MEAM (force field) run on L10 PtFe (P4/mmm, no. 123) (remark: without LO-TO splitting) finished: highest-frequency Γ mode without LO–TO splitting = 224 cm^-1
GGA-PBE run on rocksalt PbSe (Fm-3m, no. 225) finished: V/N = 30.6 Å³ per atom [experiment: volume = 28.67 Å³/atom (298 K, diffraction)]
rigid-ion Morse (force field) run on ZrGeSi2O8 (C2, no. 5) finished: min. optical phonon freq. at Γ (imag. as negative) = 74.53 cm^-1
GGA-PBEsol run on antiperovskite GaCr3N (Pm-3m, no. 221), -2.4% isotropic strain within the (001) plane finished: electronic density of states near the Fermi level (within about 0.2 eV) = 0.934 states/eV per atom, energy relative to the unstrained structure = 25.57 meV per atom, direction-averaged in-plane stress σ_ip (positive for tension) = -16.15 GPa
GGA-PBE run on VRb2PAs (Immm, no. 71), at 1.5 GPa finished: DOS at the Fermi level = 0.414 states/eV per atom, spin polarisation of the electronic states near the Fermi level = 26.72 %, highest spin moment of any atom = 1.686 μB
GGA-PBEsol run on TaZrGe2 (Pmm2, no. 25), under uniaxial strain of -2.4% in the [010] direction finished: lattice parameter along the a axis = 3.083 Å, b-axis length = 4.215 Å, cell length c = 5.413 Å, density ρ = 9.854 g/cm3, average nearest-neighbour interatomic distance = 2.744 Å, shortest Ta–neighbor distance in the first coordination shell = 2.717 Å
GGA-PBEsol run on Ti5Ge3 (P63/mcm, no. 193), -1% isotropic strain within the (11-20) plane finished: lattice parameter along the a axis = 7.459 Å, cell length c = 5.096 Å, density ρ = 6.134 g/cm3, average nearest-neighbour interatomic distance = 2.555 Å, shortest Ge–neighbor distance in the first coordination shell = 2.549 Å, distance from Ge to its farthest first-shell neighbor = 3.051 Å [experiment: unstrained Ti5Ge3 (Mn5Si3 type (D8_8), P63/mcm): a = 7.552, c = 5.234 Å (X-ray diffraction)]
r²SCAN run on AgCs3S (P63/mmc, no. 194) (remark: doubtful) finished: direction-averaged hole mass m_h (harmonic mean) = 3.501 m0
DFT-LDA run on AlIn2Sc2N5 (R3m, no. 160), +2.4% isotropic strain within the (0001) plane finished: calculated direct band gap = 1.619 eV
GGA-PBEsol run on PbS, atomically thin sheet finished: electron affinity (EA) = 2.90 eV
DFT-LDA run on V2CoSe4 (C2/m, no. 12), under uniaxial strain of +2% in the [100] direction finished: electronic density of states near the Fermi level (within about 0.2 eV) = 0.798 states/eV per atom, energy relative to the unstrained structure = 3.566 meV per atom, uniaxial stress (+ tensile, − compressive) = 3.468 GPa
GGA-PBEsol run on HfZrN2 (P4/mmm, no. 123) finished: V/N = 11.6 Å³ per atom
GGA-PBEsol run on MoN (P63/mmc), +2% biaxial strain in the (0001) plane, other dimensions held finished: average nearest-neighbour interatomic distance = 2.169 Å, shortest Mo–neighbor distance in the first coordination shell = 2.154 Å, distance from Mo to its farthest first-shell neighbor = 2.214 Å
DFT-LDA run on NbLiO3 (Pm-3m, no. 221) finished: min. optical phonon freq. at Γ (imag. as negative) = -234.6 cm^-1
GGA-PBEsol run on BiV6Sb (P-6m2, no. 187), +2% isotropic strain within the (11-20) plane finished: calculated energy gap = 0.00 eV
GGA-PBEsol run on Al2GaB3Sb6 (P3m1, no. 156) finished: ΔH_f = 0.31 eV per atom
LAK run on AlB2-type TaB2 (P6/mmm, no. 191) finished: electronic density of states near the Fermi level (within about 0.2 eV) = 0.336 states/eV per atom, mean Fermi speed = 8.846 10⁵ m/s
PW91 run on Hf2CaSrO6 (P4/mmm, no. 123) finished: average electron effective mass = 0.47 m0
revPBE+D3(BJ) run on Sn2Cu3Ag3 (Pmm2, no. 25), -0.75% isotropic strain within the (001) plane finished: electronic density of states near the Fermi level (within about 0.2 eV) = 0.269 states/eV per atom
PBE+D3(BJ) run on CrO3 (Ama2, no. 40), under uniaxial strain of +0.75% in the [001] direction finished: min. optical phonon freq. at Γ (imag. as negative) = 72.60 cm^-1, average high-frequency dielectric constant = 4.160, polarization-averaged long-wavelength refractive index = 2.040 [experiment: CrO3 (Ama2): refractive index = 1.874 (film, at 564 nm)]
HSE run on BiSbS3, atomically thin sheet finished: calculated energy gap = 1.40 eV
GFN1-xTB (tight binding) run on Al6P5As (P3m1) finished: V/N = 21.5 Å³ per atom
GGA-PBEsol run on HgMnRbCsF6 (P4/nmm, no. 129) finished: ΔH_f = -2.37 eV per atom
PBE+D3(BJ) run on Ga4Te2SeS (P3m1, no. 156) finished: calculated energy gap = 0.48 eV
MACE-MPA-0 (machine-learned potential) run on TaTe4 (P4/mcc) finished: C44 = 22.52 GPa, Poisson's ratio (Hill) = 0.240, longitudinal acoustic velocity (polycrystalline average) = 3.037 km/s, transverse acoustic velocity v_T in polycrystalline form = 1.777 km/s, θ_D from elastic constants = 189.3 K
GGA-PBE run on Te2MoO9 (P-3m1, no. 164), at 5 GPa finished: ΔV/V_0 = -2.526 %
PBE+U run on BiMn2Sb2O7 (Cmc21, no. 36) finished: net magnetization = 0.00 μ_B/atom
r2SCAN0 run on Pb3ZnSe4 (R-3m) finished: calculated energy gap = 1.42 eV
GGA-PBE run on chalcopyrite LiGaTe2 (I-42d) finished: average electron effective mass = 0.24 m0
GGA-PBE run on Ni4Ta3 (R-3, no. 148) finished: ΔH_f = -0.20 eV per atom
GGA-PBE run on AlInN2 (P3m1, no. 156) (remark: doubtful: it includes the strain energy of another functional's geometry) finished: ΔH_f = -0.53 eV per atom
GGA-PBEsol run on Cu12As4S13 (I-43m, no. 217), +1% isotropic strain within the (001) plane finished: density ρ = 4.810 g/cm3, average nearest-neighbour interatomic distance = 2.232 Å, shortest Cu–neighbor distance in the first coordination shell = 2.202 Å, distance from Cu to its farthest first-shell neighbor = 2.270 Å, strain perpendicular to the (001) plane = -1.310 % [experiment: unstrained Cu12As4S13 (tetrahedrite, I-43m): density = 4.642 g/cm³ (298 K, X-ray diffraction)]